| Crystal | Symmetry | System | Method | Remark | Highest-frequency Γ mode without LO–TO splitting [1/cm] | measured |
|---|---|---|---|---|---|---|
| tetragonal CHN | I4mm | at 0.5 GPa | DFT-LDA | without LO-TO splitting | 2847 | - |
| Zr8Nb | I4/mmm | - | MACE-MPA-0 (machine-learned potential) | without LO-TO splitting | 130 | - |
| Ga$_3$B$_3$As$_4$Sb$_2$ | P3m1 | - | PET-OMAD-S (machine-learned potential) | without LO-TO splitting | 611 | - |
| CO$_2$ | Pbcn | at 2 GPa | DFT-LDA | without LO-TO splitting | 2406 | CO2 (alpha-CO2 (cubic), Pa-3): highest zone-centre phonon = 2344 cm⁻¹ (film, 65 K, infrared transmission spectroscopy) |
| Sn$_2$N$_2$Se | P6$_3$/mmc | - | GGA-PBEsol | without LO-TO splitting | 544 | - |
| C$_{16}$H$_8$Br$_2$P$_2$O$_2$ | P2$_1$/c | - | rVV10 | doubtful: the cells may differ in a second way, such as a distortion that only some of them made, so their differences needn't come from the stated change; without LO-TO splitting | 3363 | - |
| VPd$_6$Au$_2$ | C2/m | - | MACE-MPA-0 (machine-learned potential) | without LO-TO splitting | 178 | - |
| IrYF6 | R-3 | - | SevenNet-0 (machine-learned potential) | without LO-TO splitting | 563 | - |